zincblende GaP in F-43m by DFT-r2SCAN -> hardness (Vickers, empirical estimate) 8.467 GPa, polycrystalline longitudinal sound velocity 6.375 km/s, transverse elastic wave velocity in the polycrystal 3.713 km/s, Debye temperature from elastic wave velocities 447.6 K; vs observed: Knoop hardness 964 kgf/mm² (zincblende), longitudinal speed of sound 6.32 km/s (298 K), transverse speed of sound 3.75 km/s, Debye temperature 446 K (sphalerite)
CdCl2 (cadmium chloride), two-dimensional structure, two layers, turned 180°, Cl over Cl by DFT-HSE06 -> electron affinity 3.93 eV
Ge1 Ni1 Pd1 Si1 in P21, 2 + 2 superlattice by DFT-PBEsol -> atomic volume 13.9 Å³ per atom
Ru2Co3Ni3 in P-4m2 by r²SCAN+rVV10 -> total magnetic moment per atom 1.40 Bohr magnetons per atom
InGaS2 (indium gallium sulfide), two-dimensional structure, two layers, turned 180°, S over a hollow by r²SCAN+D4 -> calculated band gap 1.87 eV
LiSc intermetallic in P4/mmm, 1 + 1 superlattice by DFT-r2SCAN -> calculated band gap 0.00 eV
S1 Se1 Ti1, two-dimensional structure, two layers, parallel, Se over Ti by PBE+D3(BJ) -> calculated band gap 0.00 eV
Fe2CuNi in P4/mmm by DFT-PBEsol -> calculated band gap 0.00 eV
Ge1 S1 Se1, two-dimensional structure, two layers, parallel, Se over Ge by HSE03 (remark: doubtful: the step to a band edge, which was taken from another method's bands, may not hold here) -> ionisation energy 6.08 eV
Y4AlInN6 in Pmmn, 2 + 2 superlattice by DFT-PBE -> volumetric mass density 5.932 g/cc, average distance from each atom to its closest neighbor 2.329 Å, unit-cell parameter a 3.354 Å, lattice constant b 4.857 Å, c lattice constant 19.98 Å, average nearest-neighbor distance around In (CN = 6) 2.405 Å
HfZrV2Re2 intermetallic in Pmma, 2 + 2 superlattice by DFT-PBEsol -> atomic volume 16.4 Å³ per atom
SiS2-type BeBr2 by PBE+D3(BJ) -> electron band mass 0.42 m_0
S1 Se1 W1, two-dimensional structure by rSCAN (remark: doubtful) -> ionisation energy 5.27 eV
AlIn2GaN4 (aluminum indium gallium nitride) in Cm, 1 + 1 superlattice by DFT-PBE -> electron band mass 0.10 m_0
MnNi3Zn4 in P4/mmm by MACE-MPA-0 (machine-learned potential) -> elastic stiffness coefficient c44 108.0 GPa, maximum phonon frequency at Γ (simulation cell) 236.0 cm^-1, isotropic Poisson ratio (VRH) 0.314, polycrystalline longitudinal sound velocity 5.000 km/s, transverse elastic wave velocity in the polycrystal 2.606 km/s, Debye temperature from elastic wave velocities 374.6 K
BaSrMn2O6 (barium strontium manganese oxide) in P-6m2, 1 + 1 superlattice by DFT-PBE -> total magnetic moment per atom 0.60 Bohr magnetons per atom
NaLiBi2Te4 (sodium lithium bismuth telluride) in I-4m2, 1 + 1 superlattice by HSE06@PBE -> calculated band gap 0.78 eV
orthorhombic SiS2 in Ibam by HSE06@PBE -> calculated band gap 3.71 eV
Fe4PdPtNi2 intermetallic in P4/mmm, 1 + 1 superlattice by LAK -> electronic DOS in a window of about ±0.4 eV centered on the Fermi energy 0.553 states/eV per atom, DOS spin polarization near E_F -55.83 %, maximum site-projected spin moment 3.098 μ_B
MoSeS in Pm, 1 + 1 superlattice by PBE+D3(BJ) -> atomic volume 18.4 Å³ per atom
InGaSe2 (indium gallium selenide), two-dimensional structure by DFT (LDA) -> calculated lowest direct band-gap energy E_dir 1.677 eV
LaScAl2O6 (lanthanum scandium aluminum oxide) in P4/mmm, 1 + 1 superlattice by DFT-r2SCAN -> directional harmonic mean hole mass ⟨1/m_h*⟩⁻¹ 0.852 m_0
Al in Fm-3m by DFT-PBE -> atomic volume 16.5 Å³ per atom; vs observed: volume 16.41 Å³/atom (diffraction)
InTe (indium telluride), two-dimensional structure, two layers, parallel, Te over Te by r²SCAN+D3(BJ) -> bilayer E_bind per unit area 0.136 J/m²